Benchmark for Ca3AlSb3 (Pnma)

Transverse speed of sound
- calculated, r²SCAN+rVV10: 2.58 km/s
- lab: 2.44 km/s (polycrystal, 300 K, ultrasonic)

Band gap
- calculated, G0W0 with spin-orbit coupling: 0.93 eV
- calculated, r²SCAN+rVV10: 0.57 eV
- calculated, r2SCAN: 0.63 eV
- calculated, HSE06: 0.76 eV
- lab: 0.65 eV

Shear modulus
- calculated, r²SCAN+rVV10: 28 GPa
- calculated, r2SCAN: 27 GPa
- lab: 24.6 GPa (polycrystal, 300 K, ultrasonic sound velocities)

Density
- calculated, r2SCAN: 4.09 g/cm³
- calculated, r²SCAN+rVV10: 4.15 g/cm³
- calculated, HSE06: 4.09 g/cm³
- lab: 4.14 g/cm³ (theoretical density from unit cell)

Longitudinal speed of sound
- calculated, r²SCAN+rVV10: 4.39 km/s
- lab: 4.17 km/s (polycrystal, 300 K, ultrasonic)

Bulk modulus
- calculated, r2SCAN: 41 GPa
- calculated, r²SCAN+rVV10: 43 GPa
- lab: 39.1 GPa (speed of sound)